Simulation summary

Experimentally, FeNi3 (Pm-3m) has a C11 of 246 GPa (298 K) and a C12 of 153.8 GPa (rectangular parallelepiped resonance). With RPBE, we obtain for L12 FeNi3 [Pm-3m] an isotropic shear modulus of 90.1 GPa, an isotropic Young's modulus of 231 GPa, an effective isotropic Poisson ratio of 0.283, a c11 of 253 GPa, a c12 of 139 GPa and a c13 of 139 GPa. When Cr2MgO4 (Fd-3m) is measured, the formation enthalpy is -1778 kJ/mol (298 K, Kubaschewski's thermochemical tables). With revTPSS, we obtain for spinel Cr2MgO4 a ΔEf of -2.29 eV/atom. Experiment gives Bi2Nb2O9Sr (Cmc21) a band gap of 3.43 eV (powder, UV-visible absorption edge). Calculations on Aurivillius-phase Bi2Nb2O9Sr [Cmc21, #36] (geometry optimized with r2SCAN) with PBE0 yield a calculated energy gap of 4.38 eV. In experiments on MgS (Fm-3m), the static permittivity is 11 (rock salt). Calculations on rocksalt MgS [Fm-3m, #225] with r²SCAN+D3 yield a static εr of 13.5. When NiP2 (C2/c) is measured, the formation enthalpy is -129 kJ/mol (powder, thermochemical tables). Calculations on monoclinic NiP2 with B3LYP yield a ΔEf of -0.45 eV/atom. With vdW-DF-cx, we obtain for B3Ca4LaO10 [Cm, #8] a bulk modulus B of 99 GPa. Experiment gives Li2S (Fm-3m) a volume of 15.62 Å³/atom (diffraction). With BLYP, we obtain for antifluorite Li2S [Fm-3m, #225] an atomic volume of 15.9 Å³/atom. With B3LYP, we obtain for Cl2CuO2Sr2 [I4/mmm, #139] a calculated lowest direct bandgap of 3.36 eV. In the lab, GaN (P63mc) shows a formation enthalpy of -130 kJ/mol (a quantity whose measured values have been debated). Calculations on GaN with optB86b-vdW yield a ΔEf of -0.59 eV/atom. Experimentally, PtSe2 (P-3m1) has a volume of 20.18 Å³/atom (diffraction). Calculations on PtSe2 [P-3m1, #164] with r2SCAN yield an atomic volume of 23.3 Å³/atom. With PBE+D3, we obtain for N2OSi2 [Cmc21, #36] a c33 of 306 GPa, a c44 of 133 GPa and a c66 of 72.3 GPa. Experiment gives AlIr (Pm-3m) a = 2.983 Å (powder). Calculations on B2 AlIr with HSEsol yield a cell parameter a of 2.968 Å. As measured, CsH (Fm-3m) has a = 6.389 Å (rock-salt). With HSE06, we obtain for rock-salt CsH [Fm-3m] a cell parameter a of 6.390 Å. Experimentally, ClTl (Pm-3m) has a smallest direct gap of 3.42 eV. With r²SCAN, corrected for spin-orbit coupling, we obtain for B2 ClTl a calculated lowest direct bandgap of 2.32 eV. With r2SCAN, we obtain for Mo2N [I41/amd] a local spin moment on Mo of 0.00 μ_B. Calculations on BrCsI2Pb [Pnma, #62] (r2SCAN+rVV10 optimized structure) with B3LYP yield a calculated lowest direct bandgap of 2.81 eV.